* spinel silver tungstate: PBE+U V/N 15.3 Å^3/atom
* LiSrAl3N4 in P-1: rVV10 V/N 11.8 Å^3/atom
* chalcopyrite CuInS2 in I-42d: rev-vdW-DF2 V/N 21.5 Å^3/atom [experiment: volume = 21.04 Å³/atom (diffraction)]
* rock-salt europium sulfide in Fm3̄m, #225: r2SCAN+rVV10 V/N 24.8 Å^3/atom [experiment: volume = 26.58 Å³/atom (diffraction)]
* monoclinic sodium antimony disulfide in C2/c, #15: HSE06+D3 V/N 22.3 Å^3/atom [experiment: NaSbS2 (P-1): volume = 23.95 Å³/atom (diffraction)]
* B1 yttrium antimonide: r2SCAN+D4 V/N 29.6 Å^3/atom [experiment: volume = 29.28 Å³/atom (diffraction)]
* Bi12TiO20 in I23: HSE06 V/N 16.3 Å^3/atom [experiment: volume = 16.09 Å³/atom (293 K, diffraction)]
* Heusler alloy Ru₂TiGe: r2SCANh V/N 13.6 Å^3/atom